Computed values

r2SCAN predicts that tetragonal Re4Cr3 [I4/mmm, tetragonal] (sheared by +2.25% between the [100] and [001] axes) has an average nearest-neighbour interatomic distance of 2.515 angstrom, a shortest Re–neighbor distance in the first coordination shell of 2.539 angstrom and a distance from Re to its farthest first-shell neighbor of 3.188 angstrom.
PBEsol gives Ta5Ru [C2/m] (-1.5% biaxial strain in the (001) plane) a N(E) within ~0.2 eV of E_F of 0.690 states/eV per atom, an E_strained − E_unstrained of 8.896 meV/atom and a ⟨σ_∥⟩ (tension positive) of -5.636 GPa.
r2SCAN predicts that In5C3P [P63mc] has a formation energy per atom of 0.64 eV per atom.
PBEsol predicts that tetragonal Cu5Co3 [P4/mmm, tetragonal] has a N(E) within ~0.2 eV of E_F of 0.884 states/eV per atom, a DOS spin polarization near E_F of -62.21 %, a maximum local spin moment of 1.606 μB and an orbital moment m_orb of the most strongly magnetic element of 0.091 μB.
Experiment gives SnS (orthorhombic, Pnma) a smallest direct gap of 1.3 eV (approximate). HSE06 gives β-SnS [Cmcm, orthorhombic] a computed minimum direct band gap of 1.107 eV.
Measurements on SiO2 (Cc) find a volume of 14.65 Å³/atom (diffraction). HSE06 predicts that monoclinic SiO2 [Cc, monoclinic] has an atomic volume of 15.7 Å³/atom.
LDA predicts that tetragonal CdFe2Mn [P4/mmm, tetragonal] (remark: doubtful) has a lowest zone-center optical phonon frequency (negative if imaginary) of 139.3 cm-1.
r2SCAN gives monoclinic V2NiSe6 [C2/m, monoclinic] (in the unit cell of NiNb2Se6) a N(E) within ~0.2 eV of E_F of 0.237 states/eV per atom.
HSE06 predicts that Mg2AsN3 [Cmc21] has a computed minimum direct band gap of 4.280 eV and an optical transition energy (median) of 9.714 eV.
Experiment gives unstrained SrCu2O2 (I41/amd) a band gap of 3.3 eV. PBEsol predicts that SrCu2O2 [I41/amd] (+3% biaxial strain in the (100) plane, other dimensions held) has a computed minimum direct band gap of 1.702 eV.
r2SCAN gives rhombohedral Cd2STe [R3m, rhombohedral] a formation energy per atom of -0.63 eV per atom.
r2SCAN+SOC predicts that RuPt4NiSi4 [Amm2] has an atomic volume of 14.3 Å³/atom.